Q: What does HSE06 give for CsRbIn2Cl8 [I-4]?
A: The theoretical least direct gap is 5.19 eV and the theoretical band gap with spin-orbit coupling is 5.17 eV.

Q: What does HSE06 give for C7H7BrO2 [No. 4]?
A: The theoretical least direct gap is 5.85 eV and the theoretical band gap with spin-orbit coupling is 5.78 eV.

Q: What does r2SCAN give for RbK2LaF6 [No. 146]?
A: The theoretical least direct gap is 6.91 eV.

Task: estimate the HSE06 result for Mg2AlTi3S8 [No. 166].
Answer: theoretical least direct gap 1.42 eV

Q: What does GW (G₀W₀@r²SCAN) give for Li3NbO4 [No. 13]?
A: The theoretical least direct gap is 6.33 eV, the quasiparticle weight at valence top is 0.77, the quasiparticle weight at conduction bottom is 0.80, the theoretical band gap with spin-orbit coupling is 6.25 eV and the theoretical least direct gap with spin-orbit coupling is 6.33 eV.

Task: estimate the HSE06 result for ordered Ba2AsI0.5Cl0.5 [No. 10].
Answer: theoretical least direct gap 1.66 eV, theoretical band gap with spin-orbit coupling 1.63 eV and theoretical least direct gap with spin-orbit coupling 1.63 eV

Q: What does HSE06 give for AsP [No. 156]?
A: The theoretical least direct gap is 1.85 eV, the theoretical band gap with spin-orbit coupling is 0.16 eV and the theoretical least direct gap with spin-orbit coupling is 1.84 eV.
Experiment gives AsP (alloy, Cmce) a band gap of 0.23 eV (FTIR absorption). Experiment gives P0.5As0.5 (alloy, Cmce) a band gap of 0.26 eV (absorption edge from polarised infrared reflection).

Q: What does HSE06 give for Ga2UCl6 [No. 14]?
A: The theoretical least direct gap is 3.12 eV.

Task: estimate the HSE06 result for Ba2FeSbO6 [No. 225].
Answer: theoretical least direct gap 3.40 eV and theoretical band gap with spin-orbit coupling 3.34 eV

Q: What does HSE06 give for Ag3SbS4 [No. 31]?
A: The theoretical least direct gap is 1.19 eV, the theoretical band gap with spin-orbit coupling is 1.18 eV and the theoretical least direct gap with spin-orbit coupling is 1.18 eV.

Task: estimate the HSE06 result for RbFeRuCl6 [C2].
Answer: theoretical least direct gap 1.05 eV

Q: What does HSE06 give for CsCrOsO6 [No. 149]?
A: The theoretical least direct gap is 1.24 eV and the theoretical band gap with spin-orbit coupling is 1.13 eV.

Task: estimate the HSE06 result for C17H14Cl2O4 [P-1].
Answer: theoretical least direct gap 5.04 eV and theoretical band gap with spin-orbit coupling 5.00 eV

Task: estimate the HSE06 result for KAu(N3)4 [No. 15].
Answer: theoretical least direct gap 2.70 eV, theoretical band gap with spin-orbit coupling 2.65 eV and theoretical least direct gap with spin-orbit coupling 2.73 eV

Task: estimate the HSE06 result for UVCl6 [No. 12].
Answer: theoretical least direct gap 2.33 eV

Q: What does HSE06 give for CuAlI2Cl2 [C2]?
A: The theoretical least direct gap is 4.21 eV, the theoretical band gap with spin-orbit coupling is 4.03 eV and the theoretical least direct gap with spin-orbit coupling is 4.11 eV.

Q: What does HSE06 give for Ca2SnO4 [No. 74]?
A: The theoretical least direct gap is 4.21 eV, the theoretical band gap with spin-orbit coupling is 3.74 eV and the theoretical least direct gap with spin-orbit coupling is 4.20 eV.
When Ca2SnO4 (Pbam) is measured, the band gap is 5.05 eV.

Task: estimate the HSE06 result for Tl2CeYS4 [No. 10].
Answer: theoretical least direct gap 2.49 eV

Task: estimate the r²SCAN+rVV10 result for C14H9F3N4O [No. 2].
Answer: theoretical least direct gap 2.72 eV

Task: estimate the GW (G₀W₀@r²SCAN) result for AgMgVO4 [Pnma].
Answer: theoretical least direct gap 4.20 eV, quasiparticle weight at valence top 0.74, quasiparticle weight at conduction bottom 0.76, theoretical band gap with spin-orbit coupling 4.02 eV and theoretical least direct gap with spin-orbit coupling 4.17 eV

Q: What does HSE06 give for FeTiRuO6 [No. 163]?
A: The theoretical least direct gap is 2.36 eV.

Q: What does GW (G₀W₀@r²SCAN) give for BiPO4 [P21/m]?
A: The theoretical least direct gap is 6.48 eV, the quasiparticle weight at valence top is 0.80, the quasiparticle weight at conduction bottom is 0.84, the theoretical band gap with spin-orbit coupling is 5.59 eV and the theoretical least direct gap with spin-orbit coupling is 5.71 eV.
In the lab, it shows an optical gap of 4.2 eV (from a Tauc plot for an indirect gap, at an unstated temperature, by diffuse reflectance, on a powder).

Task: estimate the HSE06 result for BaMg3GeN4 [No. 8].
Answer: theoretical least direct gap 2.72 eV and theoretical band gap with spin-orbit coupling 2.72 eV

Q: What does r2SCAN give for KAgBeF5 [No. 15]?
A: The theoretical least direct gap is 1.19 eV.

Task: estimate the HSE06 result for LiCa2Br5 [No. 63].
Answer: theoretical least direct gap 5.68 eV and theoretical band gap with spin-orbit coupling 5.62 eV

Q: What does HSE06 give for Na2ZrSe3 [C2/m]?
A: The theoretical least direct gap is 2.29 eV, the theoretical band gap with spin-orbit coupling is 1.99 eV and the theoretical least direct gap with spin-orbit coupling is 2.26 eV.

Q: What does HSE06 give for CaHf7O15 [No. 2]?
A: The theoretical least direct gap is 5.71 eV, the theoretical band gap with spin-orbit coupling is 5.69 eV and the theoretical least direct gap with spin-orbit coupling is 5.69 eV.

Q: What does HSE06 give for RaPb2O2Te [No. 11]?
A: The theoretical least direct gap is 2.36 eV, the theoretical band gap with spin-orbit coupling is 1.96 eV and the theoretical least direct gap with spin-orbit coupling is 2.17 eV.

Q: What does HSE06 give for TlFe(CO3)2 [No. 148]?
A: The theoretical least direct gap is 3.29 eV and the theoretical band gap with spin-orbit coupling is 3.15 eV.

Task: estimate the HSE06 result for ZrBr2 [R3m].
Answer: theoretical least direct gap 1.91 eV and theoretical band gap with spin-orbit coupling 1.08 eV

Q: What does r²SCAN+rVV10 give for Tl8S3I2 [No. 12]?
A: The theoretical least direct gap is 1.18 eV and the theoretical band gap with spin-orbit coupling is 1.05 eV.

Q: What does HSE06 give for NaLi3Ti2O6 [C2/m]?
A: The theoretical least direct gap is 4.95 eV and the theoretical band gap with spin-orbit coupling is 4.79 eV.